Calculated properties

Hf3S5Te [P31m] by rev-vdW-DF2 → volume 24 Å^3/atom
SrC6 [Pm-3m] by WC → volume 9 Å^3/atom
CrCu3 [I4/mmm] by r²SCAN (remark: not the ground state) → volume 12 Å^3/atom
Sb2Se2Te [R3m] by rev-vdW-DF2 → volume 29 Å^3/atom [measured: volume = 28.79 Å³/atom (diffraction)]
hafnium titanate [P-42_1m] by PET-OMat-S (machine-learned potential) → volume 12 Å^3/atom
AlInTeO2 [Cm] by rVV10 → volume 19 Å^3/atom
Ni2CoAlC [P4/mmm] by PET-OMat-S (machine-learned potential) → volume 11 Å^3/atom
LaYAl2O6 [P-3m1] by HSE06 → volume 13 Å^3/atom
Hf4CN2 [P1] by MACE-MPA-0 (machine-learned potential) → volume 14 Å^3/atom
AgFe3Ti8 [P4/mmm] by PBEsol → volume 14 Å^3/atom
Bi6PtFe [C2/m] by PET-OMat-S (machine-learned potential) → volume 29 Å^3/atom
CoPt2NiSc4 [R-3m] by PET-OMat-S (machine-learned potential) → volume 17 Å^3/atom